Simulation summary

AlAg2Mn2S6 (space group C2/m), (110) face, 9.7 Å film by r²SCAN → net magnetization 0.6 μB per atom
Ni5Fe2 (space group C2/c) by r²SCAN → lattice constant a 11.09 Å, cell length b 4.292 Å, cell parameter along the c axis 6.446 Å, crystal density 8.785 g/cm^3, ⟨dNN⟩ 2.448 Å, β angle of the conventional unit cell 93.53 degrees
alpha-tungsten trioxide (space group P4/nmm) by GGA-PBEsol → formation energy per atom -2.2 eV/atom; vs measured: WO3 (yellow, P21/c): formation enthalpy -200.8 kcal/mol (298 K)
Ga3In4N7 (space group Cm), mercury atom occupying an indium lattice site (Hg_{In}) (site 3 of 4), 1 in 12 by optB88-vdW → computed ε(lowest unoccupied) − ε(highest occupied) 0.000 eV
Al2In2PAs3 (space group Amm2), neutral aluminum-on-phosphorus antisite defect (Al_{P}), 32-atom cell, from the pure elements by GGA-PBEsol → defect formation enthalpy ΔHf 2.9 eV
Al4PtGe, film, in (101) orientation,, about 14 Å thick (on the ordered crystal's own axes) by GGA-PBEsol → workfunction 4.0 eV
ZnSc2 (space group I4/mmm) by r²SCAN → lattice constant a 3.290 Å, cell parameter along the c axis 11.56 Å, crystal density 4.119 g/cm^3, ⟨dNN⟩ 2.869 Å, min. internuclear distance 2.869 Å
CdF2 (space group P42/mnm), (110) surface, 7.2 Å film by r²SCAN+SOC → computed direct band gap 3.352 eV; vs measured: bulk CdF2 (Fm-3m): smallest direct gap 8.4 eV
Zn2Mg3 (space group C2/m), cadmium atom occupying a zinc lattice site (Cd_{Zn}), 1 in 12 by vdW-DF-cx → density of states within about 0.4 eV of the Fermi energy 0.310 states/eV per atom
Mo8Nb (space group I4/mmm), neutral niobium-on-molybdenum antisite defect (Nb_{Mo}) (next to 8 Mo), 27-atom cell by HSE → density of states within about 0.4 eV of the Fermi energy 0.441 states/eV per atom
MgZnCdHgTe4 (space group I-4) by DFT-LDA (remark: doubtful: it includes the strain energy of another functional's geometry) → ΔH_mix relative to MgCd2HgTe4 (I-4) and MgZn2HgTe4 (I-4) 1.437 meV atom⁻¹
Ga10CuFe3Ba2 (space group Cm) by PET-OMat-S (machine-learned potential) → formation energy per atom -0.2 eV/atom
BiCu2AgF8 (space group I-4) by r²SCAN → largest atomic spin magnetic moment 0.756 μ_B
FeLa2LiO6 (space group R-3), sulfur atom occupying an iron lattice site (S_{Fe}), 1 in 4 by GGA-PBEsol (remark: not the ground state) → ΔE_sub -0.3 eV
Zn2HgCd3Te6 (space group Pm), phosphorus atom occupying a tellurium lattice site (P_{Te}) (next to 1 Cd and 3 Zn), 1 in 12 by M11-L → computed widest band gap in the vicinity of the Fermi level 1.723 eV, computed ε(lowest unoccupied) − ε(highest occupied) 0.000 eV
Sb3Se2 (space group R-3m) by optB86b-vdW → density of states within about 0.4 eV of the Fermi energy 0.497 states/eV per atom
Ag3MnS4 (space group I-42m), (100) face, 5.6 Å film by HSE → computed bandgap 0.6 eV
Hg8TaZr7 (space group Fmmm), close pair by GGA-PBEsol → density of states within about 0.4 eV of the Fermi energy 0.868 states/eV per atom, energy change ΔE on forming the pair from isolated defects -0.065 eV
Cu3PS2Se2 (space group Pmn21), iodine atom occupying a selenium lattice site (I_{Se}) (site 1 of 2), 1 in 8 by r²SCAN → lattice constant a 7.392 Å, cell length b 6.660 Å, cell parameter along the c axis 6.249 Å, mean dopant-site bond length (CN = 4) 2.685 Å, relative change in mean atomic volume 2.808 %
WTa5 (space group Cmmm), (010) face, 13.9 Å film by BEEF-vdW (remark: doubtful: it includes the strain energy of another functional's geometry) → surface energy γ 2.6 J m-2
Al2GaIn5As8 (space group Pm) by DFT-LDA → computed ε(lowest unoccupied) − ε(highest occupied) 0.050 eV
TlKTe2 (space group I4/mcm) by DFT-LDA → formation energy per atom -0.5 eV/atom
PtNi (space group P3m1), (11-20) face, 5.3 Å film by HSE (remark: doubtful: it includes the strain energy of another functional's geometry) → surface energy γ 1.9 J m-2
YWN3 (space group C2/m), (010) surface, 5.3 Å film by MS-PBEl (remark: doubtful: it includes the strain energy of another functional's geometry) → surface energy γ 1.4 J m-2
Co4FeNb (space group F-43m) by r²SCAN → density of states within about 0.4 eV of the Fermi energy 1.031 states/eV per atom, spin polarization near EF -57.48 %, largest atomic spin magnetic moment 2.891 μ_B
Zn2Zr3Sc2 (space group R3m), (11-20) face, 4.8 Å film by GGA-PBEsol → workfunction 3.7 eV
BSi2As (space group I-42d) by GGA-PBEsol → average volume per atom 16 A^3/atom
Hg3SnS4 (space group I-42m), (100) face, 9.0 Å film by GGA-PBEsol → computed bandgap 0.0 eV
Ga8NAs7 (space group R3) by GFN1-xTB (tight binding) → average volume per atom 21 A^3/atom
PbN2S2 (space group P212121) by HSE → computed widest band gap in the vicinity of the Fermi level 1.744 eV, computed ε(lowest unoccupied) − ε(highest occupied) 1.744 eV
LaSrAsS (space group R3m), neutral lanthanum-on-strontium antisite defect (La_{Sr}), 28-atom cell, from the pure elements by HSE (remark: doubtful: it includes the strain energy of another functional's geometry) → defect formation enthalpy ΔHf -0.4 eV
Y5Ni2Bi (space group Fmmm), neutral Ni interstitial, 32-atom cell by r²SCAN → maximum host-atom displacement Δr_max 0.447 Å